formula & symmetry & method & cell volume per atom [Å^3/atom] & experiment \\
\hline
Pd$_{2}$Se$_{3}$ & Cmcm & r²SCAN+rVV10 & 22.7 & - \\
Pt$_{2}$AuZn$_{6}$ & C2/m & DFT (r2SCAN) & 14.4 & - \\
Mn$_{2}$NiZnN & P4/mmm & DFT (r2SCAN) & 11.6 & - \\
K$_{10}$SrSi$_{12}$ & I$\bar{4}$3m & DFT (r2SCAN) & 29.6 & - \\
K$_{3}$O$_{7}$Si$_{2}$Tm & P6$_{3}$/mcm, No. 193 & DFT (r2SCAN) & 15.1 & volume 15.24 Å³/atom (diffraction) \\
VW$_{2}$ & I4/mmm & DFT (r2SCAN) & 14.9 & - \\
Tl3ScPu2Se6 & C2/m & r²SCAN+rVV10 & 28.4 & - \\
C$_{12}$H$_{24}$MgO$_{2}$ & P$\bar{1}$ & r²SCAN+rVV10 & 7.8 & - \\
thorium selenite & P2$_{1}$/c & DFT (r2SCAN) & 15.6 & - \\
K2AgNbTe4 & Fddd & r²SCAN+rVV10 & 35.6 & - \\
Cu$_{3}$Co$_{3}$Te$_{8}$ & R$\bar{3}$m & DFT (r2SCAN) & 22.4 & - \\
La$_{3}$Ge$_{4}$ & Immm & DFT (r2SCAN) & 25.7 & - \\
PdCuAgAu & P4mm & DFT (r2SCAN) & 15.3 & - \\
MnHf5N6 & C2/m & DFT (r2SCAN) & 11.5 & - \\
LaPdGaN & P4/nmm & DFT (r2SCAN) & 17.6 & - \\
Y12Al7Ge & I4/mcm & DFT (r2SCAN) & 26.3 & - \\